{"formula": "STe3Zn4", "sg": "Pmm2", "xc": "DFT-PBEsol", "calculated bandgap energy [eV]": 0.9}
{"formula": "SrY2P", "sg": "R-3m", "xc": "N12", "calculated bandgap energy [eV]": 0.0}
{"formula": "β-indium(II) selenide", "sg": "P63/mmc", "case": "-1% [11-20] uniaxial strain", "expt.": "InSe (P63/mmc): band gap = 1.34 eV (as the energy of the lowest free exciton, at 17 K, by optical absorption, on a single crystal)", "xc": "LDA+SOC", "calculated bandgap energy [eV]": 0.3}
{"formula": "Ba2CaZn3O3S3", "sg": "R3", "case": "-4.5% biaxial strain in the (0001) plane", "xc": "WC", "calculated bandgap energy [eV]": 2.6}
{"formula": "zinc carbodiimide", "sg": "I-4m2", "expt.": "ZnCN2 (I-42d): band gap = 4.32 eV (indirect gap)", "xc": "DFT-PBEsol", "calculated bandgap energy [eV]": 2.9}
{"formula": "HfNi4", "sg": "I4/m", "case": "cell parameters taken from TaNi4", "xc": "HISS", "calculated bandgap energy [eV]": 0.0}
{"formula": "HfN2Sr", "sg": "P4/nmm", "case": "cell parameters taken from SrTiN2", "xc": "DFT-HSE06", "calculated bandgap energy [eV]": 2.3}
{"formula": "Al2CuLi4Zn", "sg": "Cmmm", "xc": "N12", "calculated bandgap energy [eV]": 0.0}
{"formula": "CuNi4Ti", "sg": "F-43m", "xc": "DFT (LDA)", "calculated bandgap energy [eV]": 0.0}
{"formula": "YInO3", "sg": "Pnma", "expt.": "YInO3 (P63cm): band gap = 3.8 eV (powder, diffuse reflectance edge)", "xc": "DD-r2SCANH", "calculated bandgap energy [eV]": 5.3}
{"formula": "Sr2PN", "sg": "Cm", "xc": "DFT-HSE06", "calculated bandgap energy [eV]": 0.0}
{"formula": "SeTe2", "sg": "P63mc", "case": "P = 6 GPa", "xc": "HISS", "calculated bandgap energy [eV]": 0.4}
{"formula": "MgZnZr2", "sg": "P4mm", "xc": "DFT-HSE06", "calculated bandgap energy [eV]": 0.0}
{"formula": "GeMoSi", "sg": "C2/c", "xc": "DFT-HSE06", "calculated bandgap energy [eV]": 0.0}
{"formula": "BaN3V", "sg": "Cmcm", "xc": "DFT-r2SCAN", "calculated bandgap energy [eV]": 0.0}
{"formula": "GaLa2Se", "sg": "R-3m", "xc": "DFT-r2SCAN", "calculated bandgap energy [eV]": 0.0}
{"formula": "S3Se3Sn2Ti", "sg": "P3m1", "xc": "rVV10", "calculated bandgap energy [eV]": 0.3}
{"formula": "BCuPt2", "sg": "P-3m1", "case": "cell parameters taken from Pt2AgB", "xc": "HSE12s", "remark": "doubtful: it relaxed to a cell whose proportions differ from the given one's by over 8%", "calculated bandgap energy [eV]": 0.0}
{"formula": "Pb5S4Se", "sg": "C2/m", "xc": "DFT-HSE06", "calculated bandgap energy [eV]": 0.8}
{"formula": "ClI5P3Rh3", "sg": "P31m", "xc": "HSE06+D3(BJ)", "calculated bandgap energy [eV]": 0.6}
{"formula": "Au2Pd3Zr", "sg": "Cmmm", "xc": "DFT-HSE06", "calculated bandgap energy [eV]": 0.0}
{"formula": "CdIr2Sn2", "sg": "P-3m1", "xc": "DFT-HSE06", "calculated bandgap energy [eV]": 0.0}
{"formula": "Al4AsIn2P5", "sg": "P3m1", "case": "cell parameters taken from In2Al4P5Sb", "xc": "DFT-HSE06", "calculated bandgap energy [eV]": 2.0}
{"formula": "Zr2SnS3Se3", "sg": "P3m1", "xc": "HSE06+D3(BJ)", "calculated bandgap energy [eV]": 0.9}
{"formula": "BaC2IrRh", "sg": "I-4m2", "case": "cell parameters taken from BaIrRhB2", "xc": "DFT-HSE06", "calculated bandgap energy [eV]": 0.0}
{"formula": "Bi4Se4Br3Cl", "sg": "Cm", "xc": "HISS", "calculated bandgap energy [eV]": 2.1}
{"formula": "L10 PdPt", "sg": "P4/mmm", "xc": "rev-vdW-DF2", "calculated bandgap energy [eV]": 0.0}
{"formula": "C4N4PbS4Sr", "sg": "C2", "case": "cell parameters taken from BaPbC4N4S4", "xc": "DFT-HSE06", "calculated bandgap energy [eV]": 3.9}
{"formula": "ScInAl2N4", "sg": "C2/m", "xc": "optB88-vdW", "calculated bandgap energy [eV]": 2.0}
{"formula": "CsRbCdZn2O4", "sg": "Cm", "xc": "DD-RSH-CAM", "calculated bandgap energy [eV]": 4.1}
{"formula": "cobalt arsenide sulfide", "sg": "Pmn21", "case": "[010]–[001] shear strain: +3.6%", "expt.": "unstrained CoAsS (cobaltite, Pca21): band gap = 0.6 eV (298 K)", "xc": "DFT-PBEsol", "calculated bandgap energy [eV]": 0.0}
{"formula": "BiBr6Na2Tl", "sg": "R3", "xc": "DFT-PBEsol", "calculated bandgap energy [eV]": 2.7}